Calculated properties

At the HSE06@PBE level, the (0001) surface of alpha-quartz GeO2 (P3121) (13.4 Å film) shows a calculated bandgap of 5.1 eV. As measured, bulk GeO2 (hexagonal, quartz type, P3121) has a band gap of 6.6 eV.

At the DFT (LDA) level, Y4Pt4Sn3Ge (P-43m) shows a calculated bandgap of 0.0 eV.

According to r2SCANh, InGaN2 (P3m1) has a calculated bandgap of 1.3 eV. When In0.5Ga0.5N (alloy, wurtzite, P63mc) is measured, the band gap is 1.75 eV (film, 295 K, optical absorption).

According to r2SCAN+D4, a 2D sheet of Sb4S3Se3 (Pmc21) (2-layer) has a calculated bandgap of 1.0 eV. Experiment gives Sb4S3Se3 (alloy, Pnma) a band gap of 1.33 eV (nanostructure, optical absorption).

According to r2SCAN+D4, a sheet of CdCl2 (R-3m) (1 layer) has a calculated bandgap of 4.7 eV. Experiment gives bulk CdCl2 (R-3m) a band gap of 6.4 eV (single crystal, near-normal-incidence reflectance).

At the PBE0@PBE level, a sheet of Hf3ZrS8 (P-3m1) (2 layers) shows a calculated bandgap of 2.7 eV.

At the DFT-PBEsol level, Tl3AsSe2S (Cm) shows a calculated bandgap of 0.3 eV.

According to DFT-PBEsol, the (001) facet of C54 TiSi2 (Fddd) (12.8 Å thin film) has a calculated bandgap of 0.0 eV. When bulk TiSi2 (Fddd) is measured, the band gap is 0 eV (a metal, no gap).